First-principles data

PET-OMat-S (machine-learned potential) run on RbKCa2Sb2 in P4mm finished: volume per atom = 41 Å3/atom
N12 run on MgY2Ag in Fm-3m finished: volume per atom = 25 Å3/atom
PBEsol run on Te (tellurium) in P3121 (remark: doubtful: it relaxed to a cell whose proportions differ from the given one's by over 8%) finished: volume per atom = 32 Å3/atom; vs experimental value: volume = 34.00 Å³/atom (diffraction)
r2SCAN run on Ti2Si in P4/nmm finished: volume per atom = 16 Å3/atom
PBEsol run on wurtzite beryllium selenide, (11-20) in-plane biaxial strain of -1.5% finished: volume per atom = 16 Å3/atom
vdW-DF-C09 run on TiNiCuAl in F-43m finished: volume per atom = 13 Å3/atom
r2SCANh run on wurtzite beryllium monosulfide finished: volume per atom = 14 Å3/atom
r2SCAN run on Ta2Nb3Mn in R-3m finished: volume per atom = 17 Å3/atom
r2SCAN run on zinc-blende LiI in F-43m finished: volume per atom = 33 Å3/atom; vs experimental value: LiI (Fm-3m): volume = 27.00 Å³/atom (diffraction)
SevenNet-l3i5 (machine-learned potential) run on KCuC2 in P4/mmm finished: volume per atom = 23 Å3/atom; vs experimental value: KCuC2 (P42/mmc): volume = 22.92 Å³/atom (diffraction)
LDA run on RbC2O2 in C2/m (remark: doubtful: it relaxed to a cell whose proportions differ from the given one's by over 8%) finished: volume per atom = 15 Å3/atom
MS0 run on AgZnPO4 in I-4 finished: volume per atom = 14 Å3/atom; vs experimental value: AgZnPO4 (P21/c): volume = 14.08 Å³/atom (296 K, diffraction)